## Sc2VIr5B2 [P4/mbm]
r2SCAN results
volume: 13.4 Å³/atom
expt.: volume 13.45 Å³/atom (diffraction)

## Ag4BeGa3(SO4)8 [P1]
r2SCANh results
calculated band gap: 0.34 eV

## MgCdTe2(210) [P-4m2]
r2SCAN results
surface energy: 0.42 J/m2

## Pd2AuHg(110) [Fm-3m]
RPBE results
work function: 4.64 eV

## La3SnC [Pm-3m]
r2SCAN results
bulk modulus: 66 GPa

## In2GeSe [I-42d], (102) surface
r2SCAN results
remark: on (102), C next to In, H to Ge
barrier to splitting gaseous CH4 in r2SCAN: 1.758 eV
barrier to splitting adsorbed CH4 in r2SCAN: 1.87 eV
transition-state energy for splitting CH4 in r2SCAN: 1.76 eV
energy of CH4's fragments side by side in r2SCAN: 0.45 eV

## HgIn4Te3 [P-43m]
r2SCAN+rVV10 results
net moment: 0.00 μB/atom

## BaPt4As6(010) [C2/c]
r2SCAN results
work function: 4.35 eV

## Li2ZnSiS4 [Pc]
r2SCAN+rVV10 results
energy of formation: -1.17 eV/atom

## Ru2NbSi [Fm-3m]
r2SCAN results
remark: the magnetic order is undecided
largest atomic moment: 0.42 μB
size of the spin polarisation at Fermi level: 0.00 %

## Mn2Pd3(001) [I4/mmm]
RPBE results
surface energy: 0.99 J/m2

## MgFe2PdO6 [R3]
r2SCAN results
bulk modulus: 200 GPa

## K2TiO3(112) [Cmcm]
r2SCAN+rVV10 results
surface energy: 0.75 J/m2

## rhombohedral CdTiO3
r2SCAN results
density: 5.85 g/cm³
energy above competing phases: -27 meV/atom
cohesive energy: 5.40 eV/atom
expt.: density 5.8 g/cm³ (ilmenite)

## HfZr5N4 [C2/m], lithium interstitial
r2SCAN results
binding energy of one added Li atom: -2.82 eV
voltage for one added Li atom: -2.82 V
volume that one added Li atom takes up: 10.2 Å³
change of the cell's net moment with one Li atom added: 0.00 μB

## YIrGa [Pnma]
r2SCAN results
volume: 18.9 Å³/atom